1. cesium calcium fluoride (CsCaF3) [Pm-3m, cubic]: a learned potential, at 300 K with vibrations, on a structure that the potential relaxed and DFT didn't V(300 K) from an ML potential including phonons 18.50 Å³ per atom
2. Cu6Mn13Al5Te24 [C222, orthorhombic]: a learned potential, at 300 K with vibrations, on a structure that the potential relaxed and DFT didn't V(300 K) from an ML potential including phonons 29.65 Å³ per atom
3. palladium aluminate (PdAl2O4) [I-42d, tetragonal]: a learned potential, at 300 K with vibrations, on a structure that the potential relaxed and DFT didn't V(300 K) from an ML potential including phonons 13.01 Å³ per atom
4. Ca4Al6O12Te [I-43m, cubic]: a learned potential, at 300 K with vibrations, on a structure that the potential relaxed and DFT didn't V(300 K) from an ML potential including phonons 16.65 Å³ per atom
5. LiTi3N4 [Cmmm, orthorhombic]: a learned potential, at 300 K with vibrations, on a structure that the potential relaxed and DFT didn't V(300 K) from an ML potential including phonons 9.31 Å³ per atom
6. nickel(II) sulfide (NiS) [Pm-3m, cubic]: a learned potential, at 300 K with vibrations, on a structure that the potential relaxed and DFT didn't V(300 K) from an ML potential including phonons 14.50 Å³ per atom [expt.: NiS (R3m): volume = 13.96 Å³/atom (diffraction)]
7. SrCu4Zn2 [Pnma, orthorhombic]: a learned potential, at 300 K with vibrations, on a structure that the potential relaxed and DFT didn't V(300 K) from an ML potential including phonons 16.29 Å³ per atom
8. OsAl [Pm-3m, cubic]: a learned potential, at 300 K with vibrations, on a structure that the potential relaxed and DFT didn't V(300 K) from an ML potential including phonons 13.53 Å³ per atom
9. MoReSi2 [P-6m2, hexagonal]: a learned potential, at 300 K with vibrations, on a structure that the potential relaxed and DFT didn't V(300 K) from an ML potential including phonons 14.37 Å³ per atom
10. Mg6Ni16As7 [Fm-3m]: a learned potential, at 300 K with vibrations, on a structure that the potential relaxed and DFT didn't V(300 K) from an ML potential including phonons 13.14 Å³ per atom
11. Ca2Tm6CP6 [Fm-3m]: a learned potential, at 300 K with vibrations, on a structure that the potential relaxed and DFT didn't V(300 K) from an ML potential including phonons 23.24 Å³ per atom
12. Y4Cr2NbSbO14 [C2/m, monoclinic]: a learned potential, at 300 K with vibrations, on a structure that the potential relaxed and DFT didn't V(300 K) from an ML potential including phonons 11.98 Å³ per atom
13. ScMg3B8 [P6/mmm, hexagonal]: a learned potential, at 300 K with vibrations, on a structure that the potential relaxed and DFT didn't V(300 K) from an ML potential including phonons 9.73 Å³ per atom
14. Sc8O [P-3m1]: a learned potential, at 300 K with vibrations, on a structure that the potential relaxed and DFT didn't V(300 K) from an ML potential including phonons 21.85 Å³ per atom
15. SmBi3Cr4O12 [Pm, monoclinic]: a learned potential, at 300 K with vibrations, on a structure that the potential relaxed and DFT didn't V(300 K) from an ML potential including phonons 11.54 Å³ per atom
16. Mg2TiTaO6 [P1, triclinic]: a learned potential, at 300 K with vibrations, on a structure that the potential relaxed and DFT didn't V(300 K) from an ML potential including phonons 10.82 Å³ per atom